Simulation summary

compound & symmetry & case & measured & theory & remark & result \\
\hline
ringwoodite (Mg2SiO4) & - & at p = 7.5 GPa & - & vdW-DF-C09 & doubtful & hole mass (harmonic mean over directions) 2.916 m_e \\
TiNiGe half-Heusler & - & - & - & LDA & - & elastic constant C44 105.3 GPa; Poisson's ratio (Hill average) 0.267; longitudinal speed of sound in a polycrystal 6.574 km/s; transverse speed of sound in a polycrystal 3.704 km/s; elastic Debye temperature 507.2 K \\
hcp Y & - & biaxially strained by +1.5% in the (0001) plane, cell otherwise fixed & - & AM05 & without LO-TO splitting & highest zone-center phonon frequency 156 cm⁻¹ \\
ScAlN2 & P-4m2 & - & - & HSE & - & calculated band gap 3.41 eV \\
NbSiAs & P4/nmm & at p = 6 GPa & - & GGA-PBEsol & - & density of states within about 0.2 eV of the Fermi level 0.185 states/eV per atom; Drude plasma energy (mean over directions) 2.281 eV; Drude plasma energy (in the basal plane) 2.269 eV; Drude plasma energy (along c) 2.304 eV; resistivity times mean free path, ρλ (mean over directions) 41.62 10⁻¹⁶ Ω m²; resistivity times mean free path, ρλ (in the basal plane) 41.30 10⁻¹⁶ Ω m² \\
zinc-blende GaAs & - & - & volume = 22.59 Å³/atom (diffraction) & GGA-PBEsol & - & volume 22.7 Å³ per atom \\
wurtzite GaP & - & - & GaP (F-43m): thermal conductivity = 77 W/(m K) (300 K, handbook value), thermal conductivity = 110 W/(m K) (300 K), thermal conductivity = 75.2 W/(m K) (300 K) & GGA-PBEsol & - & lowest optical phonon at the zone centre (negative if imaginary) 73.22 cm⁻¹; mean lattice thermal conductivity at 300 K 105.5 W/(m K); lattice thermal conductivity across the c axis at 300 K 108.4 W/(m K); lattice thermal conductivity along the c axis at 300 K 99.56 W/(m K); mean lattice thermal conductivity at 300 K with a single isotope of each element 116.8 W/(m K) \\
Mo & Im-3m & - & volume = 15.58 Å³/atom (diffraction) & GGA-PBEsol & - & volume 15.4 Å³ per atom \\
Pt & Fm-3m & at 10 GPa & Pt (Fm-3m) at ambient pressure: plasma energy = 5.1 eV & GGA-PBEsol & - & density of states within about 0.2 eV of the Fermi level 1.680 states/eV per atom; mean Fermi velocity 4.584 10⁵ m/s; Drude plasma energy (mean over directions) 9.207 eV; resistivity times mean free path, ρλ (mean over directions) 3.363 10⁻¹⁶ Ω m² \\
SnIn2 & Fm-3m & - & - & GGA-PBEsol & - & density 6.431 g/cm³; mean distance to the nearest neighbour 3.080 Å; lattice constant a 7.112 Å; mean distance from the Sn site to its 8 nearest neighbours 3.080 Å \\
TiTaCu2 & Fm-3m & - & - & GGA-PBE & doubtful: it includes the strain energy of another functional's geometry & formation energy 0.08 eV per atom \\
VFeSb & F-43m & at 4 GPa & - & GGA-PBEsol & without LO-TO splitting & highest zone-center phonon frequency 294 cm⁻¹ \\
γ-CuBr & F-43m & - & volume = 23.09 Å³/atom (diffraction) & r²SCAN & - & volume 22.6 Å³ per atom \\
antifluorite Li2Se & Fm-3m & uniaxial [001] strain of +0.8% & - & GGA-PBE & - & calculated band gap 2.96 eV \\
rock-salt SrS & Fm-3m & - & a = 6.02 Å (cubic), density = 3.643 g/cm³ & GGA-PBEsol & - & lattice constant a 5.977 Å; density 3.724 g/cm³; mean distance to the nearest neighbour 2.988 Å; mean distance from S to its 6 nearest neighbours 2.988 Å \\
B1 TiC & - & -1.5% axial strain along [111] at fixed cross-section & unstrained TiC (NaCl type, Fm-3m): resistivity = 50 μΩ cm & r²SCAN & - & resistivity at 300 K 11.2 μΩ cm \\
2H-SiC & P6_3mc & - & volume = 10.34 Å³/atom (diffraction) & GGA-PBEsol & - & volume 10.3 Å³ per atom \\
YScAl2N4 & P4mm & - & - & r²SCAN & - & formation energy -1.57 eV per atom \\
beta-HgS & F-43m & - & C11 = 81.3 GPa (cubic), C12 = 62.2 GPa (β, 300 K), C44 = 26.4 GPa (β, 300 K) & GGA-PBEsol & - & shear modulus (Hill average) 15.98 GPa; Young's modulus (Hill average) 44.04 GPa; elastic constant C11 71.53 GPa; elastic constant C12 54.64 GPa; elastic constant C44 24.45 GPa; Poisson's ratio (Hill average) 0.378 \\
L11 PtCu & R-3m & - & - & r²SCAN & - & mean Fermi velocity 8.046 10⁵ m/s \\
AlB2-type LuB2 & P6/mmm & - & - & GGA-PBE & without LO-TO splitting & highest zone-center phonon frequency 669 cm⁻¹ \\
W2CoNi & Pmmm & - & - & GGA-PBEsol & - & bulk modulus 296 GPa \\
Zr3InN4 & Pm-3m & - & - & PET-OMAD-S (machine-learned potential) & - & bulk modulus 220 GPa \\
HfMoC2 & P-4m2 & - & - & r²SCAN & - & volume 14.1 Å³ per atom \\